LaCoPoO6 [P312, trigonal], +3% biaxial strain in the (0001) plane | HLE17 | computed direct band gap 1.331 eV
Mn3Ge [Fm-3m, cubic] | vdW-DF-cx | magnetic moment 1.80 μB per atom [experiment: Mn3Ge (D0_22, I4/mmm): saturation moment per atom = 0.23 μB (298 K, composition Mn3.4Ge)]
LaHfC [Pmmn, orthorhombic] | WC | density of states within about 0.2 eV of the Fermi energy 0.941 states/eV per atom
antifluorite Na2S | DFT-PBEsol | volume per atom 23.0 A^3/atom [experiment: volume = 23.39 Å³/atom (diffraction)]
Li2CaSiS4 [I-42m, tetragonal] | DFT (r2SCAN) | volume per atom 19.3 A^3/atom
MnIrCoSi [F-43m, cubic], at 12 GPa | hybrid DFT (HSE06) | lowest optical-branch frequency at the BZ center (negative for an imaginary mode) 224.1 cm⁻¹
ordered Sn0.5Si0.5O2 [P-42_1m, tetragonal] | G0W0+BSE | n at 589 nm including e–h interaction 1.860
Ca2NiCu [Amm2, orthorhombic] | DFT (r2SCAN) | electrical resistivity at 300 K 10.5 μΩ-cm
GaAl2BN4 [I-4, tetragonal], -3% biaxial strain in the (001) plane, other dimensions held | SOGGA | computed direct band gap 2.991 eV
SrSc2O4 [Ama2, orthorhombic], -0.5% biaxial strain in the (010) plane | DFT (r2SCAN) | strain energy Es 0.256 meV per atom | mean in-plane stress (negative in compression) -0.489 GPa
Ti2NbWN2 [P4mm] | DFT-PBEsol | lowest optical-branch frequency at the BZ center (negative for an imaginary mode) 83.92 cm⁻¹
Cr3Ge [Pm-3n, cubic] | WC | density of states within about 0.2 eV of the Fermi energy 0.767 states/eV per atom
monoclinic Cu2GeS3 [Cc], +1.5% biaxial strain in the (010) plane | DFT-PBEsol | volume per atom 18.3 A^3/atom
WMo2Se2Te4 [P3m1, trigonal], +2% biaxial strain in the (0001) plane | r2SCAN+rVV10 | lattice strain Δd/d0 of the (0001) planes -0.848 %
TaRuNiAl [P4mm, tetragonal] | rSCAN | density of states within about 0.2 eV of the Fermi energy 0.808 states/eV per atom | average Fermi velocity 3.527 10⁵ m/s
Cu10InSn [C2/m, monoclinic], -2.4% biaxial strain in the (010) plane, other dimensions held | PET-MAD-S 1.6 (machine-learned potential) | lowest optical-branch frequency at the BZ center (negative for an imaginary mode) 57.48 cm⁻¹
BeZn3Te4 [I-42m, tetragonal], +2% biaxial strain in the (001) plane | DFT-PBEsol (remark: without LO-TO splitting) | highest-frequency Γ mode without LO–TO splitting 428 cm⁻¹
CaSnO3 [R3c, rhombohedral] | hybrid DFT (HSE06) | E_f -2.27 eV per atom
ZrMoN [P4/nmm, tetragonal], -1% uniaxial strain along [110] | DFT (r2SCAN) | electrical resistivity at 300 K 18.7 μΩ-cm
Na7BiO6 [R3, rhombohedral] | DFT-PBEsol | C33 80.41 GPa | C44 34.85 GPa | Voigt-Reuss-Hill Poisson ratio ν_VRH 0.355 | longitudinal sound velocity vl (polycrystalline) 4.598 km s⁻¹ | transverse sound velocity vt of the polycrystalline aggregate 2.181 km s⁻¹ | Debye temperature (elastic) 304.8 K
BaPdSnSi2 [I4mm, tetragonal] | SevenNet-l3i5 (machine-learned potential) | lowest optical-branch frequency at the BZ center (negative for an imaginary mode) 56.53 cm⁻¹
PtAg5 [P-6m2, hexagonal] | DFT (LDA) | volume per atom 15.7 A^3/atom
WRuCu2 [I4/mmm, tetragonal] | SOGGA | computed band-gap energy 0.00 eV
Zn6Se2TeS3 [P1, triclinic] | DD-r2SCANH | computed band-gap energy 2.86 eV